r2SCAN predicts that CuNi6O8 (Immm) has a site magnetic moment (max.) of 1.57 μ_B, a saturation magnetization of 0.07 T, an absolute spin polarisation at the Fermi level of 46 % and an E(lowest non-FM order) − E(FM) of -110 meV per magnetic atom. r2SCAN gives FeB2 (P6/mmm) a volume of 7.5 Å³ per atom. In the lab, FeB2 (P6/mmm) shows a volume of 8.12 Å³/atom (diffraction). r2SCAN+rVV10 gives Na4ClF5 (R-3m) a net spin moment of 0.00 Bohr magnetons per atom. PBE predicts that LiAlF4 (F-43m) has a net spin moment of 0.00 Bohr magnetons per atom. HSE06 predicts that fergusonite LaNbO4 (C2/c) has a theoretical band-gap energy of 5.37 eV. As measured, LaNbO4 (C2/c) has a band gap of 4.35 eV (monoclinic fergusonite, powder, UV-vis diffuse reflectance). r2SCAN+rVV10 gives CsBSe3 (P21/c) a net spin moment of 0.00 Bohr magnetons per atom. PBE predicts that SiO2 (Aea2) has a formation energy from the elements of -2.74 eV per atom. In experiments on SiO2 (P3121), the formation enthalpy is -910.9 kJ/mol (298 K, Kubaschewski thermochemical tables). r2SCAN+rVV10 predicts that VSe4 (C2/c) has a volume of 25.6 Å³ per atom. r2SCAN gives KCu(CO3)F (Pmc21) a theoretical minimum direct band gap of 1.34 eV. r2SCAN predicts that KRe3O2N4 (Amm2) has a formation energy from the elements of -0.73 eV per atom. r2SCAN gives WMnBe (Cmcm) a site magnetic moment (max.) of 2.45 μ_B, a saturation magnetization of 0.00 T, an absolute spin polarisation at the Fermi level of 0.0 % and an E(lowest non-FM order) − E(FM) of -157 meV per magnetic atom. r2SCAN gives YCo13 (Fm-3c) a site magnetic moment (max.) of 1.92 μ_B, a saturation magnetization of 1.52 T, an absolute spin polarisation at the Fermi level of 73 % and an E(lowest non-FM order) − E(FM) of 178 meV per magnetic atom.